Calculated properties

- VAgRb2Se4(100) slab (space group Fddd), 5.9 Å film: HSE06 largest local spin magnetic moment μ_spin 2.151 μB
- PbMnTeO6 (space group P312): r2SCAN (remark: not the ground state) largest local spin magnetic moment μ_spin 2.629 μB
- FeTi2O5 (iron dititanate) (space group P-1), neutral point defect V_Ti, 32-atom cell: HSE06 largest local spin magnetic moment μ_spin 4.100 μB
- LaVO3 (lanthanum vanadite) (space group Pnma), (100) surface, 5.5 Å film: HSE06 (remark: not the ground state) largest local spin magnetic moment μ_spin 1.522 μB
- NpI3 (neptunium triiodide) (space group P63/m), (0001) surface, 6.8 Å film: PBEsol+SOC (remark: not the ground state) largest local spin magnetic moment μ_spin 3.758 μB, largest single-atom μ_orb (magnitude) 4.784 μB
- BiHgCsF6 (space group P312), neutral point defect V_F, 27-atom cell: HSE06 (remark: doubtful: the result may have an error that comes from the set-up or the analysis) largest local spin magnetic moment μ_spin 0.244 μB
- YHBrI, neutral point defect V_H in a sheet, 36-atom cell: HISS (remark: doubtful: differences from other cells or methods may come from unequal k-meshes, smearings or other settings) largest local spin magnetic moment μ_spin 0.073 μB
- Mg2MnSe3 (space group Imm2), (100) surface, 8.4 Å film: LDA (remark: not the ground state) largest local spin magnetic moment μ_spin 4.626 μB
- IrBaGeO6(11-20) slab (space group P312), 5.1 Å film: PBEsol (remark: not the ground state) largest local spin magnetic moment μ_spin 0.331 μB
- MoGeO4 (space group I41md): PBEsol (remark: doubtful: differences from other cells or methods may come from unequal k-meshes, smearings or other settings) largest local spin magnetic moment μ_spin 0.955 μB
- CoRb5TeO2 (space group P4/mmm): r2SCAN+rVV10 largest local spin magnetic moment μ_spin 1.766 μB
- RbAlS2 (space group C2), neutral Rb vacancy, 32-atom cell: r2SCAN largest local spin magnetic moment μ_spin 0.066 μB
- SnMn2F6(11-20) slab (space group P-31m), 11.1 Å film: PBEsol largest local spin magnetic moment μ_spin 4.306 μB
- cubic copper chromite: HSE06 largest local spin magnetic moment μ_spin 2.825 μB; vs lab value: CuCr2O4 (Fddd): ordered moment = 2.61 μB (for Cr, 2 K, neutron powder diffraction)
- mcbirneyite (copper(II) orthovanadate): HISS largest local spin magnetic moment μ_spin 0.809 μB
- o-FeLuO3(100) slab, 8.3 Å film: r2SCAN+rVV10 largest local spin magnetic moment μ_spin 4.046 μB
- GaRhVTi(110) slab (space group F-43m), 10.8 Å film: HSE06 largest local spin magnetic moment μ_spin 2.535 μB
- MnFrSb (space group P4/nmm): r2SCAN largest local spin magnetic moment μ_spin 4.418 μB
- CuInGeO4 (space group Cc), Cr substituting for Ge, 1 in 4: HSE06 (remark: doubtful: differences from other cells or methods may come from unequal k-meshes, smearings or other settings) largest local spin magnetic moment μ_spin 1.698 μB
- WHfMn2O8(010) slab (space group Cmmm), 3.5 Å film: PBEsol+SOC (remark: not the ground state) largest local spin magnetic moment μ_spin 3.627 μB, largest single-atom μ_orb (magnitude) 0.003 μB
- NpO2 (neptunium dioxide) (space group Fm-3m): PBEsol largest local spin magnetic moment μ_spin 2.645 μB
- NbEuNaKO5(100) slab (space group P4/nmm), 11.3 Å film: HSE06 largest local spin magnetic moment μ_spin 6.000 μB
- θ-Al2O3 (space group C2/m), Mo substituting for Al (6-fold site), 1 in 12: PBEsol (remark: doubtful: differences from other cells or methods may come from unequal k-meshes, smearings or other settings) largest local spin magnetic moment μ_spin 1.835 μB
- Cr2TeO6, film, in (001) orientation,, about 9 Å thick: r2SCAN largest local spin magnetic moment μ_spin 2.879 μB
- Mn2SrF6(10-11) slab (space group P-31m), 7.0 Å film: r2SCAN (remark: doubtful: the result may have an error that comes from the set-up or the analysis) largest local spin magnetic moment μ_spin 4.377 μB
- EuNbO4 (space group C2/c): HSE06 largest local spin magnetic moment μ_spin 5.966 μB
- NbSc2LiO6 (space group R3), point defect W_Nb, 1 in 4: PBEsol (remark: doubtful: differences from other cells or methods may come from unequal k-meshes, smearings or other settings) largest local spin magnetic moment μ_spin 0.332 μB
- SnVHfS6 (space group Cm), two-dimensional crystal, 2 layers: LDA largest local spin magnetic moment μ_spin 0.920 μB
- cubic perovskite SrFeO3 (space group Pm-3m): HISS largest local spin magnetic moment μ_spin 3.703 μB; vs lab value: ordered moment = 2.7 μB (cubic perovskite, for Fe, spiral order, near-stoichiometric oxygen)
- CoMgF5 (space group C2/c): r2SCAN (remark: not the ground state) largest local spin magnetic moment μ_spin 3.186 μB
- Ho2CN2O2 (space group P-3m1): PBEsol largest local spin magnetic moment μ_spin 3.841 μB
- Sn3VSSe7 (space group Pm): HISS largest local spin magnetic moment μ_spin 1.791 μB